Calculated properties

Within SOGGA, CoAlSi (No. 216) is found to have an average DOS within approximately ±0.4 eV of the Fermi level of 0.643 states/eV per atom.
Within PBEsol, the (100) facet of ZrCoGe (No. 129) (5.7-Å-thick slab) is found to have a surface energy of 2.31 J m⁻².
Ca substituting for La (6-fold site) in La3Al2 (P4/mbm) (1 in 18) was studied in r2SCAN, where its average DOS within approximately ±0.4 eV of the Fermi level equals 1.103 states/eV per atom.
The Mn_Ir defect (site 3 of 3) in Ca2Ir4NiP3 (No. 115) (1 out of 12) was studied in PBEsol (remark: doubtful: it relaxed to a cell whose proportions differ from the given one's by over 8%), where its average DOS within approximately ±0.4 eV of the Fermi level equals 0.563 states/eV per atom, its near-EF spin polarization equals -0.93 %, its net spin magnetisation per cell equals 1.964 Bohr magnetons and its largest local spin magnetic moment μ_spin equals 1.616 Bohr magnetons.
RuCo2Ni2Al5 (No. 99) was studied in MACE-MPA-0 (machine-learned potential), where its volume per atom equals 12.2 Å³ per atom.
Within r²SCAN-L, a two-dimensional structure of ScTeI (No. 156) (2L) (remark: doubtful) is found to have an E_vac − E_CBM of 3.59 eV.
Within LDA, C substituting for N (site 2 of 6) in Ga2AlN3 (P3m1) (4.17% C) is found to have a theoretical max. energy gap near EF of 2.093 eV and a theoretical E_LUMO − E_HOMO of 0.000 eV. Measurements on Ga2AlN3 (alloy, P63mc) find a band gap of 4.09 eV (film, photoluminescence peak).
The neutral V_I defect (next to 1 Ga, 3 In and 2 Na) in NaIn2GaI4 (No. 10) (pure-element reservoirs, 32-atom supercell) was studied in PET-OMat-S (machine-learned potential), where its formation enthalpy equals 2.23 eV.
Within HSE06, a (10-10) slab of Ca2Au6Sb (thickness ≈ 11 Å, indices referred to the ordered cell, Pt substituted for the outermost Au) is found to have a theoretical energy band gap of 0.00 eV.
The neutral Te_Se defect (site 2 of 2) in Pb7S2Se3Te2 (No. 2) (pure-element reservoirs, 28-atom supercell) was studied in PBEsol, where its formation enthalpy equals 0.49 eV.
Within optB88-vdW, Ta4RhGa (No. 97) is found to have an average DOS within approximately ±0.4 eV of the Fermi level of 0.895 states/eV per atom.
Within HSE06, a (001) slab of Ca3Mg2In2 (thickness ≈ 10 Å, indices referred to the ordered cell, Li substituted for the outermost Ca) is found to have a theoretical energy band gap of 0.00 eV.
Within r²SCAN+D3(BJ), WMo2S3Se3 (No. 156) is found to have a lattice parameter a of 3.233 angstrom and a unit-cell parameter c of 19.03 angstrom.
Within r2SCAN, a neutral Se vacancy (site 2 of 2) in Cd4Se3Te (Amm2) (32-atom cell) is found to have an average outward relaxation of the first-neighbor shell around the defect of -0.231 angstrom and a greatest distance moved by any host atom of 0.883 angstrom.
Within HSE06, the neutral V_Y defect in Y2RhPd (No. 123) (pure-element reservoirs, 32-atom supercell) (remark: doubtful: it includes the strain energy of another functional's geometry) is found to have a formation enthalpy of 2.66 eV.
Rb2NaP (No. 194) was studied in PBEsol, where its bulk modulus K equals 16 GPa.
The (110) facet of Sc4O (No. 64) (5.6-Å-thick slab) was studied in EV93, where its electron work function equals 2.68 eV.
MgRh3In2 (No. 164) was studied in HISS, where its average DOS within approximately ±0.2 eV of the Fermi level equals 0.193 states/eV per atom.
The Rh_Si defect in B20 nickel monosilicide (1 out of 16) was studied in HSE06, where its average DOS within approximately ±0.4 eV of the Fermi level equals 0.227 states/eV per atom.
Within r²SCAN+SOC, the (001) surface of SrCaAg3 (Cmcm) (9.3 Å film) is found to have an electron work function of 3.17 eV.
Within WC, the Ge_In defect in CrVO4-type indium(III) phosphate (No. 63) (1 out of 6) (remark: doubtful: it includes the strain energy of another functional's geometry) is found to have a substitution energy E_sub of 2.13 eV.
A neutral Sc-on-Pb antisite in ScRuPb2O6 (P21/c) (40-atom cell) was studied in r2SCAN (remark: not the ground state), where its average DOS within approximately ±0.4 eV of the Fermi level equals 0.181 states/eV per atom, its near-EF spin polarization equals -95.26 %, its net spin magnetisation per cell equals 11 Bohr magnetons and its largest local spin magnetic moment μ_spin equals 1.836 Bohr magnetons.
Within r²SCAN+rVV10, the neutral Cu_S defect in Cu2ZrSSeTe (No. 2) (periodic cell with 24 atoms) is found to have a theoretical E_LUMO − E_HOMO of 0.000 eV.
Al7SiP6As2 (Imm2) (middle pair) was studied in PBEsol (remark: doubtful: the reference from which the result counts may be unsound), where its pair interaction energy (negative = attractive) equals 0.063 eV.
Within r²SCAN+D3(BJ)-ATM, the Cu_Zn defect (site 1 of 3) in Cd5Zn3Se6Te2 (No. 160) (1 out of 9) (remark: doubtful: the moment doesn't fit the electron count, so bands are partly filled on this k-mesh) is found to have a net spin magnetisation per cell of 0.555 Bohr magnetons and a largest local spin magnetic moment μ_spin of 0.115 Bohr magnetons.
The (010) facet of Ca6Zn5Ga (No. 65) (22.9-Å-thick slab) was studied in HISS, where its theoretical energy band gap equals 0.00 eV.
Ti3Co2Al (No. 123) was studied in MACE-MPA-0 (machine-learned potential), where its formation energy per atom equals -0.39 eV per atom.
A neutral Zr-on-Ir antisite (site 1 of 2) in ZrTaIr6 (P4/mmm) (32-atom cell) was studied in r2SCAN, where its average outward relaxation of the first-neighbor shell around the defect equals 0.047 angstrom and its greatest distance moved by any host atom equals 0.138 angstrom.
The (100) facet of HfZr2Ga2 (No. 127) (10.8-Å-thick slab) was studied in LDA, where its electron work function equals 3.91 eV.
The (100) facet of Ag2Zn3Ga2 (No. 12) (8.6-Å-thick slab) was studied in HSE06, where its theoretical energy band gap equals 0.00 eV.
Within HSE06, YScGe4 (No. 13) is found to have an average DOS within approximately ±0.4 eV of the Fermi level of 0.324 states/eV per atom.
The neutral V_As defect in InGaAsSb (No. 17) (pure-element reservoirs, 32-atom supercell) was studied in r2SCAN, where its formation enthalpy equals 2.71 eV.